First-principles data

Crystal & Symmetry & Case & Method & Remark & Result & measured \\
\hline
orthorhombic lithium borohydride & - & - & r2SCAN+rVV10 & - & a 6.996 Å; b-axis length 4.343 Å; lattice constant c 6.560 Å & - \\
Li2SO4·H2O & P21 & - & SCAN & - & volume 10 Å³ per atom & volume 10.33 Å³/atom (diffraction) \\
AgHf & P4/nmm & - & HSE06 & - & ΔEf -0.1 eV atom⁻¹ & - \\
calcite (calcium carbonate) & - & - & AM05 & - & bulk modulus 76 GPa & bulk modulus 67 GPa (powder, synchrotron X-ray diffraction to 1.75 GPa) \\
eulytine (bismuth orthosilicate) & - & - & PBE & - & ΔEf -2.0 eV atom⁻¹ & - \\
NaGe3P3 & Pmc21 & - & PBE0 & - & ΔEf -0.2 eV atom⁻¹ & - \\
CuMnO2 & C2/m & - & LAK & - & bulk modulus 118 GPa & bulk modulus 116 GPa (monoclinic distorted delafossite, powder, synchrotron XRD in diamond anvil cell) \\
Bi2Ca & Cmcm & - & RPBE & - & a 4.854 Å; b-axis length 17.434 Å; lattice constant c 4.640 Å & a = 4.721, c = 4.619 Å (ZrSi2-type orthorhombic, 273 K, Cmcm setting, powder X-ray diffraction, on the paper's own axes) \\
CdK3B5O10 & P21/c & - & vdW-DF2 & - & volume 14 Å³ per atom & volume 13.75 Å³/atom (296 K, diffraction) \\
HgBaS2 & Pmc21 & - & RPBE & - & ΔEf -1.1 eV atom⁻¹ & - \\
Zr2Ba3S7 & P42/mnm & geometry optimized at the r²SCAN+rVV10 level & PBE0 & - & calculated minimum direct band gap 2.33 eV & band gap 1.28 eV (single crystal, 295 K, photoluminescence peak) \\
Heusler Rh2CuSn & Fm-3m & - & rev-vdW-DF2 & - & volume 15 Å³ per atom & volume 14.51 Å³/atom (diffraction) \\
W5B21 & P63/m & - & r2SCAN+rVV10 & - & volume 8 Å³ per atom & - \\
defect chalcopyrite cadmium thiogallate & I-4 & - & MS2 & - & volume 23 Å³ per atom & volume 22.37 Å³/atom (diffraction) \\
Li2GeO3 & Cmc21 & - & r2SCAN0 & of the electrons alone, at long wavelengths & index of refraction 1.64; birefringence magnitude 0.0277 & refractive index 1.73 (orthorhombic, at 589 nm) \\
chalcocyanite (copper sulfate) & - & - & revPBE+D3 & - & ΔEf -0.9 eV atom⁻¹ & formation enthalpy -771.4 kJ/mol (chalcocyanite, 298.15 K) \\
chalcopyrite cadmium silicon phosphide & - & - & revTPSS & - & calculated minimum direct band gap 1.29 eV & smallest direct gap 2.65 eV (chalcopyrite, 293 K, thermoreflectance) \\
wurtzite-stannite CdCu2SiS4 & - & - & B3LYP & - & ΔEf -0.7 eV atom⁻¹ & - \\
Fe2BP3O12 & P63/m & - & HSE06+D3 & - & volume 11 Å³ per atom & volume 11.52 Å³/atom (293 K, diffraction) \\
NdTe2 & P4/nmm & - & PBE & - & ΔEf -1.3 eV atom⁻¹ & - \\
D022 titanium trialuminide & - & - & rVV10 & - & ΔEf -0.4 eV atom⁻¹ & formation enthalpy -0.369 eV/atom \\
C15 Co2Hf & Fd-3m & - & rVV10 & - & ΔEf -0.4 eV atom⁻¹ & formation enthalpy -118.2 kJ/mol (298 K, direct synthesis calorimetry) \\
α-tin monoxide & - & - & optB86b-vdW & - & a 3.836 Å; lattice constant c 4.814 Å & a = 3.804, c = 4.826 Å (tetragonal PbO (B10) type) \\
NaI & Fm-3m & - & r2SCAN+D4 & - & elastic tensor component C33 37.8 GPa; elastic tensor component C44 8.3 GPa; elastic tensor component C66 8.3 GPa & C44 7.37 GPa (single crystal, 293 K, ultrasonic) \\